crystal & symmetry & system & theory & remark & average volume per atom [Å^3/atom] & expt. \\
\hline
ScMoN₃ & #40 & +4.5% biaxial strain parallel to (100) & PBEsol & - & 13.5 & - \\
Zn₂SnSe₄ & #82 & - & WC & - & 24.6 & - \\
Sn₃SSe₅ & #156 & - & LDA & - & 24.1 & - \\
ordered Hf₀.₅Ti₀.₅Te₂ & #10 & external pressure of 1.5 GPa & LDA & - & 25.3 & - \\
BaSiSe3 & C2/m & - & r2SCAN & - & 29.2 & - \\
α-copper indium diselenide & - & +0.8% biaxial strain parallel to (110) & PET-OMat-S (machine-learned potential) & - & 25.6 & unstrained CuInSe2 (I-42d): volume 24.29 Å³/atom (diffraction) \\
Li3NbTe4 & P-43m & - & r2SCAN+SOC & - & 36.5 & - \\
Cd₅HgTe₆ & #157 & - & r2SCAN+D3(BJ)-ATM & - & 34.8 & - \\
AuTlI₃Br & #9 & - & rVV10 & - & 38.2 & - \\
KRbAg2ZrTe4 & P2 & - & SevenNet-l3i5 (machine-learned potential) & - & 36.2 & - \\
Mg₄Pd₃AuAl₂ & #5 & - & r2SCAN & - & 17.7 & - \\
LaBi₂O₄I & #123 & - & SCAN & - & 19.5 & volume 19.32 Å³/atom (diffraction) \\
stannite copper cadmium germanium selenide & #121 & - & PBEsol & - & 22.6 & - \\
YPd2AgGa2 & P-3m1 & - & r2SCAN & - & 17.9 & - \\
Pb₂Ge₂STe₃ & #160 & - & SevenNet-0 (machine-learned potential) & - & 30.0 & - \\
ZrS₃ (zirconium trisulfide) & #11 & +2% [100] uniaxial strain & HSE06+D3 & - & 21.4 & - \\
VRuPtPd & #47 & - & PBEsol & - & 13.8 & - \\
SnFe3Ge2 & P6/mmm & -0.5% uniaxial strain along [11-20] & SevenNet-l3i5 (machine-learned potential) & - & 15.4 & - \\
L12 MnNi₃ & #221 & +2% [110] uniaxial strain & PBEsol & - & 10.9 & unstrained MnNi3 (Pm-3m): volume 11.60 Å³/atom (diffraction) \\
BaPdZn₂ & #166 & +3.6% biaxial strain parallel to (0001) & OFR2 & - & 24.6 & - \\
Ge₃SSe₂ & #12 & - & PET-OMat-S (machine-learned potential) & - & 21.9 & - \\
Mg2SeTe & P3m1 & - & LDA & - & 28.6 & - \\
AgAlSnS₄ & #82 & -0.8% biaxial strain parallel to (001) & LDA & - & 22.1 & - \\
RbNaPtC2 & P3m1 & - & TM & - & 22.7 & - \\
PtNi3Al4 & Cmmm & - & SevenNet-l3i5 (machine-learned potential) & doubtful: it relaxed to a cell whose proportions differ from the given one's by over 8% & 12.8 & - \\
ZnTe (zinc telluride) & #181 & - & r2SCAN & - & 25.9 & ZnTe (F-43m): volume 28.08 Å³/atom (diffraction) \\
LaYMo₂N₆ & #6 & +1.2% [001] uniaxial strain & PBEsol & - & 15.9 & - \\
MgPb2ZnSe4 & P-42m & - & PET-OMat-S (machine-learned potential) & - & 32.3 & - \\
Zn₂SnTe₃Se & #8 & - & PET-MAD-S 1.6 (machine-learned potential) & - & 30.6 & - \\
ordered Sn₀.₅Ge₀.₅ & #187 & -1% [0001] uniaxial strain & PBEsol & - & 28.3 & - \\
NbVCu2Ge4 & P4mm & - & PET-OMAD-S (machine-learned potential) & - & 14.3 & - \\
La₂AuZn & #6 & - & r2SCAN & - & 27.6 & - \\